K on Ba's site in BaSrTi2O6 (I4mm) was studied in the study of a defect in HSE06 (with r2SCAN's lattice and size correction), where its HSE06 donor ionization energy equals 2.95 eV, its HSE06 acceptor ionisation energy of the defect, measured from the top of the valence band equals 0.44 eV and its distance of the deepest charge transition level from the closer band edge, calculated with HSE06 equals 0.44 eV.

Within r2SCAN, potassium triniobate (Cmcm) is found to have a volume per atom of 15 Å³/atom. When it is measured, the volume is 14.91 Å³/atom (diffraction).